Computed values

GaPN2O (Cm), +3% biaxial strain in the (001) plane, other dimensions held; HSE06@PBE; calculated band gap 4.47 eV
BaSrHfZrO6 (Pmmm), +1% uniaxial strain along [001]; PET-OMat-S+D3(BJ) (machine-learned potential); energy relative to the unstrained cell 1.057 meV/atom; uniaxial stress, positive in tension 2.321 GPa
Al2 In1 Sb3 (P3m1, No. 156); rVV10 (remark: doubtful); density of states within about 0.2 eV of the Fermi level 0.518 states/eV per atom
As2 Ga3 P1 (Cm, No. 8), Cm order; PBE+D3(BJ) (remark: doubtful: it includes the strain energy of another functional's geometry); formation energy -0.34 eV/atom
Sr2TiMnO6 (P4/mmm), +1% uniaxial strain along [100]; LAK (remark: not the ground state); largest spin moment on one atom 2.715 μB
ordered Ge0.5Si0.5O2 (Cc, No. 9); PBEsol; calculated band gap 4.11 eV
Co2 Ru1 Si6 (P-3m1, No. 164), +1.5% uniaxial strain along [0001]; PBEsol; density of states within about 0.2 eV of the Fermi level 0.344 states/eV per atom; energy relative to the unstrained cell 1.704 meV/atom; uniaxial stress, positive in tension 2.510 GPa
Ge1 O6 Si1 Zr1 (P2, No. 3); r2SCAN; lattice constant a 5.312 Å; lattice constant b 6.124 Å; lattice constant c 5.650 Å; density 2.918 g/cm³; mean distance to the nearest neighbour 1.693 Å; β of the conventional cell 116.9 °
TiWCo2 (P4/mmm); PET-OMat-S (machine-learned potential); lowest optical phonon at the zone centre (negative if imaginary) 132.2 cm⁻¹
ordered MgS0.5Se0.25Te0.25 (P3m1, No. 156); HSE06; calculated smallest direct gap 2.265 eV
ordered MoS1.5Se0.5 (P3m1, No. 156); vdW-DF-cx; calculated smallest direct gap 1.359 eV
half-Heusler TiPtGe, +2.4% uniaxial strain along [001], other dimensions held; PBEsol; lowest optical phonon at the zone centre (negative if imaginary) 187.8 cm⁻¹
ordered Ga0.5In0.5N (Cm, No. 8); revPBE (remark: doubtful: it includes the strain energy of another functional's geometry); formation energy 0.07 eV/atom
Co3 F12 K2 Ti1 (R-3m, No. 166); r2SCAN; largest spin moment on one atom 2.770 μB
ordered Mg0.5Zn0.5Se (P3m1, No. 156), +1.6% biaxial strain in the (0001) plane; PBEsol+D3(BJ); lowest optical phonon at the zone centre (negative if imaginary) 47.49 cm⁻¹
Mn1 O12 Ru2 Sr6 (C2/m, No. 12); PBE+U; lattice constant a 16.82 Å; lattice constant b 5.645 Å; lattice constant c 6.841 Å; β of the conventional cell 113.5 °
Ga2AlN3 (P63mc); TPSS; calculated smallest direct gap 2.459 eV [observed: Ga2AlN3 (alloy, P63mc): band gap = 4.09 eV (film, photoluminescence peak)]
low quartz (silica), -3% biaxial strain in the (0001) plane; PBEsol; lattice constant a 4.799 Å; lattice constant c 5.477 Å; density 2.740 g/cm³; mean distance to the nearest neighbour 1.619 Å; shortest distance from O to its first shell of neighbours 1.619 Å; longest distance from O to its first shell of neighbours 1.625 Å [observed: unstrained SiO2 (quartz, P3221): a = 4.91, c = 5.41 Å (powder, natural mineral in iron ore, XRD Rietveld refinement); unstrained SiO2 (α-quartz (low quartz), P3121): density = 2.65 g/cm³]
Hg6SSe4Te (P3m1), on the lattice of Cd6SSe4Te; PBE; mean distance to the nearest neighbour 2.670 Å; mean distance from the Hg site to its 4 nearest neighbours 2.697 Å
Ag1 Er1 Ni4 (F-43m, No. 216); PBE; calculated band gap 0.00 eV
W3Ge2Si4 (I4/mmm), +2.25% biaxial strain in the (001) plane; PBEsol; strain normal to the (001) plane -0.804 %
Br4 Ca1 Cd1 (P2/m, No. 10); PBE+D3(BJ); bulk modulus 17 GPa
As2 Cr1 K1 S7 (C2, No. 5); SevenNet-0 (machine-learned potential) (remark: without LO-TO splitting); highest zone-center phonon 385 cm-1
cubic perovskite strontium molybdate(IV); PBE; lattice constant a 3.997 Å; density 6.021 g/cm³; mean distance to the nearest neighbour 2.164 Å [observed: a = 3.975 Å (perovskite), density = 6.127 g/cm³ (cubic perovskite, theoretical density)]
Au1 Cu3 Sn4 (P2/m, No. 10), +1.5% uniaxial strain along [100]; SevenNet-l3i5 (machine-learned potential); volume 20.5 Å³/atom
NaCl-type tin selenide; LDA (remark: doubtful: it includes the strain energy of another functional's geometry); formation energy -0.41 eV/atom [observed: SnSe (Pnma): formation enthalpy = -21.7 kcal/mol (298 K, hot-zone calorimetry)]
ordered Cd0.5Zn0.5Ga2O4 (F-43m, No. 216), -2.4% biaxial strain in the (110) plane; GFN1-xTB (tight binding); energy relative to the unstrained cell 6.113 meV/atom; mean in-plane stress, positive in tension -3.474 GPa
NiAs-type AlAs (P63/mmc); PET-OMAD-S (machine-learned potential); energy relative to the wurtzite structure 166.6 meV/atom
SnCdSe2 (P4/mmm), -1.2% uniaxial strain along [001]; r2SCAN; volume 24.8 Å³/atom
Au1 Cu2 I3 (P3m1, No. 156), +1.2% uniaxial strain along [11-20]; PBE+D4; hole mass (harmonic mean over directions) 0.320 m_e; energy relative to the unstrained cell 0.352 meV/atom; uniaxial stress, positive in tension 0.333 GPa
delta′-niobium nitride (P63/mmc, No. 194), +1% biaxial strain in the (0001) plane, other dimensions held; PBE (remark: without LO-TO splitting); highest zone-center phonon 625 cm-1
Li2FeCuO4 (I-4m2), -1.5% uniaxial strain along [001], other dimensions held; PBEsol; mean distance to the nearest neighbour 1.934 Å; shortest distance from Fe to its first shell of neighbours 1.836 Å; longest distance from Fe to its first shell of neighbours 2.016 Å